Computed values

When Li3Sb (Fm-3m) is measured, the smallest direct gap is 3.1 eV (film, optical). GW (G0W0 from PBE) predicts that Li3Sb [Fm-3m] (biaxial ε∥ = +3%, (001) plane) has a calculated direct gap Eg,dir of 2.991 eV.
r²SCAN predicts that TaSiP [P4/nmm] (on the lattice of TaSiAs) has a mean NN distance of 2.604 Å and a mean bond length between the P site and its 9 nearest neighbours of 2.824 Å.
LAK predicts that Lu2S [P4/nmm] has a volume of 23.6 Å^3/atom.
r2SCAN+rVV10 predicts that ZrNbSe4 [P2/m] has a minimum optical phonon frequency ω_min at the Γ point (imaginary modes negative) of 88.39 cm⁻¹.
r²SCAN predicts that Ta2NbSi3C6 [P3m1] has a ρ of 6.895 g/cm3, a mean NN distance of 1.966 Å, a cell parameter a of 3.216 Å, a lattice constant c of 16.44 Å and a mean bond length between the Nb site and its 4 nearest neighbours of 2.075 Å.
rev-vdW-DF2 gives Cd6MgS7 [R3m] a harmonic mean of the directional hole effective masses of 0.350 m_0.
PBEsol predicts that ordered Cd0.5Hg0.5S [I-42d] ((100) biaxial strain, ε∥ = +1.5%, ε⊥ = 0) has an energy difference ΔE with respect to the unstrained lattice of 4.338 meV per atom and a mean in-plane stress σ∥ (positive = tensile) of 1.793 GPa.
SevenNet-l3i5+D3(BJ) (machine-learned potential) gives SO3 [P21/c] (biaxial ε∥ = +0.75%, (001) plane) (remark: without LO-TO splitting) a maximum zone-center phonon frequency (no LO-TO splitting) of 1430 cm⁻¹.
HSE06 predicts that GaAl2NP2 [Cm] has a conduction-band effective mass of 0.36 m_0.
PBEsol gives Hf6Sc2In [Immm] a B0 of 97 GPa.
PBEsol predicts that ZrRuFeSn [F-43m] (+1.6% uniaxial strain along [110]) has a volume of 15.7 Å^3/atom.
CAM-B3LYP gives PbRuTeO6 [P312] a magnetic moment of 0.22 μB per atom.
rVV10 predicts that BiRhBr6 [C2] has a volume of 31.3 Å^3/atom.
PBEsol predicts that In2AgZn [P4mm] (remark: doubtful: the cell is unstable against strain in DFT) has an elastic modulus C11 of 81.31 GPa, an elastic modulus C12 of 44.49 GPa, an elastic modulus C13 of 46.64 GPa, an elastic modulus C33 of 87.21 GPa and an elastic modulus C44 of -16.35 GPa.
In experiments on ZnP2 (P43212), a = 5.07, c = 18.65 Å (tetragonal) and the density is 3.51 g/cm³ (tetragonal). r²SCAN gives alpha-ZnP2 [P43212] a cell parameter a of 5.059 Å, a lattice constant c of 18.44 Å, a ρ of 3.585 g/cm3, a mean NN distance of 2.232 Å, a shortest P nearest-neighbour distance of 2.173 Å and a maximum distance from P to its first-shell neighbors of 2.399 Å.
When YTaO4 (phase not stated) is measured, the density is 7.5 g/cm³ (Nb-activated phosphor). HSE06 gives YTaO4 [Cmc21] a ρ of 7.015 g/cm3, a mean NN distance of 1.993 Å, a cell parameter a of 3.837 Å, a lattice constant b of 15.24 Å, a lattice constant c of 5.404 Å and a mean bond length between the Y site and its 9 nearest neighbours of 2.587 Å.